Calculated properties

Q: What does DFT-PBE give for MgGeN₂ (space group P3m1) (remark: doubtful: the gap is so narrow that the bands may be crossed or inverted)?
A: The computed band gap is 0.10 eV.
Experiment gives MgGeN2 (Pna21) a band gap of 4.28 eV (film, optical transmittance).

Q: What does DFT (LDA) give for SnSSe (space group P2₁/m)?
A: The computed band gap is 0.59 eV.
Measurements on SnSSe (alloy, P-3m1) find a band gap of 1.59 eV (nanostructure, diffuse reflectance).

Q: What does DFT (LDA) give for In7NP6 (space group Imm2) (+3.6% shear strain between [010] and [001])?
A: The strain energy is 4.412 meV atom⁻¹ and the stress in shear is 1.671 GPa.

Q: What does PET-OMAD-S (machine-learned potential) give for KCuH2O2 (space group C2)?
A: The average volume per atom is 13.7 Å³/atom.

Task: estimate the SevenNet-l3i5+D3(BJ) (machine-learned potential) result for CdHgSe2 (space group P-4m2) (+1% biaxial strain in the (001) plane).
Answer: strain energy 0.565 meV atom⁻¹ and average in-plane stress (tensile positive) 0.308 GPa

Q: What does DFT (LDA) give for wurtzite InN (space group P6₃mc)?
A: The average volume per atom is 14.9 Å³/atom.
Measurements on InN (P63mc) find a volume of 15.39 Å³/atom (diffraction).

Q: What does WC give for KBiHf₂O₆ (space group C2/m)?
A: The harmonic mean of the directional hole effective masses is 0.703 mₑ.

Task: estimate the DFT-PBE result for Hf₃V₂N₅ (space group Immm).
Answer: magnetic moment per atom 0.33 μB/atom

Q: What does rev-vdW-DF2 give for TiSi₃C₄ (space group P3m1)?
A: The formation energy from the elements is -0.19 eV/atom.

Q: What does PBE+D3(BJ) give for kochkarite (PbBi₄Te₇) (+0.75% isotropic strain within the (0001) plane) (remark: doubtful: the gap is so narrow that the bands may be inverted)?
A: The harmonic mean of the directional hole effective masses is 0.070 mₑ.

Q: What does MACE-MPA-0 (machine-learned potential) give for Mg₂ZnO₃ (space group P3̄m1) (-1.2% isotropic strain within the (0001) plane)?
A: The average volume per atom is 9.6 Å³/atom.

Q: What does spline MEAM (force field) give for R8 Si (space group R3̄) (ε_biax = +1% in the (0001) plane, all other strains zero) (remark: doubtful: this method may have relaxed the cell to another structure than the given one; without LO-TO splitting)?
A: The highest optical phonon frequency at Γ is 552 1/cm.
In experiments on unstrained Si (diamond, Fd-3m), the highest zone-centre phonon is 520.2 cm⁻¹ (single crystal, 298 K, Raman scattering).

Task: estimate the DFT-PBE result for Ge3Si (space group P-4m2) (+1% uniaxial strain along [001]) (remark: doubtful: the gap is so narrow that the bands may be crossed or inverted).
Answer: computed band gap 0.12 eV

Q: What does HSE06@PBE give for Li₂TaNbO₆ (space group R3) (ε_biax = -2.25% in the (112̄0) plane, all other strains zero)?
A: The computed band gap is 5.59 eV.

Q: What does PET-OMat-S (machine-learned potential) give for FeNi₂Pt (space group Pmmm)?
A: The formation energy from the elements is -0.11 eV/atom.

Q: What does DFT (r2SCAN) give for Ba2TiSnO6 (space group P4/mmm) (-1% uniaxial strain along [001])?
A: The average transverse strain is 0.255 %.

Q: What does PBE+U give for GdMoC₃ (space group Pmmn)?
A: The average volume per atom is 12.6 Å³/atom.

Q: What does DFT-PBE give for PtIn₂ (space group Fm3̄m)?
A: The cell parameter a is 6.477 Å, the density is 10.38 g cm⁻³ and the average nearest-neighbor distance is 2.805 Å.
Experimentally, PtIn2 (Fm-3m) has a = 6.36 Å (CaF2 type) and a density of 10.94 g/cm³ (damiaoite, given as specific gravity).

Q: What does DFT (r2SCAN) give for a 2D sheet of Al₃Se₂S?
A: The conduction band minimum below the vacuum level is 3.86 eV.

Q: What does DFT-PBE give for zinc-blende HfC (space group F4̄3m)?
A: The average volume per atom is 16.0 Å³/atom.

Q: What does DFT (r2SCAN) give for Ga₂Al₂SbPAs₂ (space group Aem2) (-1.5% isotropic strain within the (010) plane)?
A: The average electron effective mass is 0.16 mₑ.

Q: What does HSE06@PBE give for GaAlO₃ (space group R3̄c) (in the unit cell of InAlO₃)?
A: The computed direct band gap is 3.666 eV.
Experimentally, GaAlO3 (alloy, R-3c) has a band gap of 6.45 eV (film, XPS energy-loss onset).

Task: estimate the DFT (LDA) result for Ba₂ZrTiO₆ (space group Fm3̄m) (+2% uniaxial strain parallel to [001]).
Answer: average volume per atom 13.4 Å³/atom

Q: What does DFT (r2SCAN) give for YIn₂AlO₆ (space group R3) (in the unit cell of ScIn₂AlO₆)?
A: The average electron effective mass is 0.35 mₑ.